Calculated properties

ZnTiIr2 (Fm-3m), -0.8% biaxial strain in the (111) plane by PET-OMAD-S (machine-learned potential) → lowest optical phonon at the zone centre (negative if imaginary) 166.6 cm⁻¹
Ba2AlTaO6 (Fm-3m), started as Fm-3m by DFT-LDA → calculated smallest direct gap 3.633 eV
Mo1 O9 Re2 (Cmmm, No. 65) by GGA-PBEsol (remark: doubtful) → density of states within about 0.4 eV of the Fermi level 0.309 states/eV per atom
Mo1 Re1 S8 V2, freestanding sheet, +4.5% uniaxial strain in its plane, at right angles to a shortest lattice vector by GGA-PBE → density of states within about 0.2 eV of the Fermi level 0.328 states/eV per atom, energy relative to the unstrained cell 18.00 meV/atom, uniaxial stress, positive in tension 4.505 N/m
S1 Se1 Sn2 (P2$_{1}$/c, No. 14) by GGA-PBE (remark: doubtful: it includes the strain energy of another functional's geometry) → formation energy -0.44 eV per atom
TaIr3 (Pm-3m), on the lattice of FeIr3 by GGA-PBE → elastic constant C44 332.4 GPa, Poisson's ratio (Hill average) 0.256, longitudinal speed of sound in a polycrystal 6.023 km/s, transverse speed of sound in a polycrystal 3.449 km/s, elastic Debye temperature 473.4 K
Al4 As1 P2 Sb1 (Pmm2, No. 25), +3% uniaxial strain along [001] by GGA-PBEsol → lattice constant a 3.987 Å, lattice constant b 7.983 Å, lattice constant c 5.852 Å, density 3.268 g/cm³, mean distance to the nearest neighbour 2.443 Å, shortest distance from Al to its first shell of neighbours 2.412 Å
Al1 Ga1 In2 N4 (Cm, No. 8), +2% uniaxial strain along [100] by GGA-PBE → energy relative to the unstrained cell 3.204 meV/atom, uniaxial stress, positive in tension 3.895 GPa
Al1 Cu1 F6 Ni1 (P321, No. 150) by PBE+U → lattice constant a 8.729 Å, lattice constant c 4.708 Å
Al1 As2 B1 (P3m1, No. 156) by r²SCAN → density of states within about 0.2 eV of the Fermi level 0.278 states/eV per atom
Mo1 N6 V5 (P$\bar{6}$m2, No. 187) by PET-OMat-S (machine-learned potential) → lowest optical phonon at the zone centre (negative if imaginary) 105.4 cm⁻¹
Au1 Bi1 Cu1 Sn1 (P3m1, No. 156), +2% biaxial strain in the (11-20) plane by SevenNet-l3i5 (machine-learned potential) (remark: without LO-TO splitting) → highest zone-center phonon frequency 138 cm⁻¹
Nb1 P1 (P$\bar{6}$m2, No. 187) by BLYP → volume 16.9 Å³ per atom
Pb2 Se1 Te1 (C2/m, No. 12) by GGA-PBEsol → calculated smallest direct gap 0.402 eV [lab value: PbSe0.5Te0.5 (alloy, Fm-3m): band gap = 0.3 eV (300 K, optical gap)]
Mn4SeTe3 (P4mm) by GGA-PBE → net magnetic moment 0.00 μB per atom
Al1 Ga1 N2 (R$\bar{3}$m, No. 166), at 6 GPa by GGA-PBE → volume 8.9 Å³ per atom
Nb1 O6 Pb2 Zr1 (P4mm, No. 99), +2.4% biaxial strain in the (001) plane by r²SCAN → lattice constant a 5.941 Å, lattice constant c 4.134 Å, density 7.905 g/cm³, mean distance to the nearest neighbour 2.104 Å, shortest distance from Pb to its first shell of neighbours 2.554 Å, longest distance from Pb to its first shell of neighbours 2.554 Å
Mo2 Nb1 Y1 (P2/m, No. 10) by GGA-PBEsol (remark: doubtful) → mean Fermi velocity 3.805 10⁵ m/s
Mg1 Te1 (F$\bar{4}$3m, No. 216) by PBE0 → calculated band gap 4.05 eV [lab value: band gap = 3.6 eV]
Ge8 S1 Se3 Te4 (C2/m, No. 12) by optB88-vdW (remark: doubtful) → mean electron effective mass 0.13 electron masses
Mo1 Te2, freestanding sheet, +4.8% uniaxial strain along a shortest lattice vector by GGA-PBEsol → mean distance to the nearest neighbour 2.689 Å, height between the outermost atoms 3.555 Å, shortest distance from Mo to its first shell of neighbours 2.689 Å, longest distance from Mo to its first shell of neighbours 2.724 Å, transverse strain in the plane -1.194 %
SrHfNi2Sb4 (P4mm), at 2 GPa by GGA-PBE → density of states within about 0.2 eV of the Fermi level 0.547 states/eV per atom
Mn3 O14 Sb3 Y2 (C2/m, No. 12) by r²SCAN → net magnetic moment 0.18 μB per atom
PbSrF2I2 (R-3m) by GGA-PBEsol → mean electron effective mass 1.42 electron masses